| formula | space group | case | experimental value | functional | remark | result |
|---|---|---|---|---|---|---|
| ordered Hf0.5Zr0.5Cl4 | P2 | SL with (m, n) = (1, 1) | - | PBE+D3(BJ) | - | volume per atom 27.4 Å^3/atom |
| ordered MgS0.5Se0.5 | Pmc21 | - | - | GLLB-SC | - | calculated band gap 5.46 eV |
| Mg2ZnCuO4 | P-6m2 | SL with (m, n) = (2, 2) | - | GGA-PBEsol | - | density of states within about 0.4 eV of the Fermi energy 0.240 states/eV per atom; spin polarization P close to the Fermi level 0.69 %; maximum atom-resolved spin moment 0.040 Bohr magnetons |
| Sr2MgZnF8 | P4/mmm | SL with (m, n) = (1, 1) | - | GGA-PBEsol | - | average high-frequency dielectric constant 2.445 |
| ordered InSe0.5S0.5 | - | isolated sheet, bilayer, 0° twist, Se atop S | - | LDA | - | calculated minimum vertical band gap 1.236 eV |
| FeCoNi | I4mm | - | - | GGA-PBE | doubtful: it includes the strain energy of another functional's geometry | E_f 0.01 eV per atom |
| BaAs2 | P6/mmm | - | - | LDA | doubtful: it includes the strain energy of another functional's geometry | E_f -0.77 eV per atom |
| YFeCuNi3 | P-6m2 | - | - | LDA (VWN) | - | net magnetization 0.52 μB/atom |
| hexagonal gallium monophosphide | - | - | GaP (F-43m): volume = 20.24 Å³/atom (diffraction) | MACE-MPA-0 (machine-learned potential) | - | volume per atom 21.0 Å^3/atom |
| PbCl2 | - | sheet, two layers, parallel, Cl over a deeper Cl | - | r²SCAN | - | ionization energy 7.56 eV |
| ordered Ga0.5Al0.5Sb | P3m1 | - | - | GGA-PBEsol | - | calculated density 4.880 g/cm³; ⟨dNN⟩ 2.655 Å; cell length a 4.328 Å; unit-cell edge length c 7.135 Å; mean interatomic distance between antimony and its 4 nearest neighbouring atoms 2.659 Å |
| CrFeTe2 | Pmmn | SL with (m, n) = (2, 2) | - | SevenNet-l3i5 (machine-learned potential) | - | incompressibility 64 GPa |